Simulation summary

We ran r2SCAN on Sr4As2O in I4/mmm and found that its magnetization M is 0.00 μB/atom.
As measured, Fe2MgO4 (spinel, Fd-3m) has a saturation moment per atom of 0.157 μB (extrapolated to 0 K). When inverse spinel Fe2MgO4 in Imma is calculated with r2SCAN+U, the magnetization M is 0.00 μB/atom.
We ran r2SCAN on CdCa17Sr9O27 in R3m and found that its magnetization M is 0.00 μB/atom.
When V2BaO6 in C222 is calculated with r2SCAN, the magnetization M is 0.00 μB/atom.
We ran r2SCAN on Zr3CSb in Cmcm and found that its magnetization M is 0.00 μB/atom.
We ran r2SCAN on ordered TiGe0.75Si0.25 in P2_1/m and found that its magnetization M is 0.00 μB/atom.
We ran r2SCAN on Ti3LiO6 in Cm (remark: the magnetic order is undecided) and found that its magnetization M is 0.10 μB/atom.
When CaZn2N2 in P-3m1 is calculated with HSE06+D3, the magnetization M is 0.00 μB/atom.
We ran LDA on HfSc3Si8 in Pmm2 and found that its magnetization M is 0.00 μB/atom.
When ordered ZnTe0.125Se0.875 in F-43m is calculated with HSE06, the magnetization M is 0.00 μB/atom.
We ran r2SCAN on Ga2Ce5Ge in I4/mcm (remark: the magnetic order is undecided) and found that its magnetization M is 0.91 μB/atom.
When HgBa2S3 in Pnma is calculated with r2SCAN, the magnetization M is 0.00 μB/atom.
We ran rev-vdW-DF2 on BiTiH in P4/nmm and found that its magnetization M is 0.00 μB/atom.
When IrAl2O6 in P321 is calculated with r2SCAN, the magnetization M is 0.00 μB/atom.
When NiZrGe in Pnma is calculated with r2SCAN, the magnetization M is 0.00 μB/atom.
When Cd3IrLa3 in Fd-3m is calculated with r2SCAN, the magnetization M is 0.00 μB/atom.
We ran r2SCAN on Ga8GeO14 in Pmc2_1 and found that its magnetization M is 0.00 μB/atom.
When Al2Ga2La in I4/mmm is calculated with r2SCAN, the magnetization M is 0.00 μB/atom.
When Co3HfB2 in P6/mmm is calculated with r2SCAN, the magnetization M is 0.00 μB/atom.
In experiments on GdFe3 (R-3m), the saturation moment per atom is 0.4475 μB. We ran r2SCAN on PuNi3-type GdFe3 in R-3m and found that its magnetization M is 0.15 μB/atom.
When Bi7Al8MoB16O48 in C2 is calculated with r2SCAN (remark: the magnetic order is undecided), the magnetization M is 0.04 μB/atom.
We ran r2SCAN on ScCs3F6 in P4/mnc and found that its magnetization M is 0.00 μB/atom.
We ran r2SCAN on Pt2Ca3 in R-3 and found that its magnetization M is 0.00 μB/atom.
We ran r2SCAN on CoTi16C8As7 in Amm2 (remark: the magnetic order is undecided) and found that its magnetization M is 0.03 μB/atom.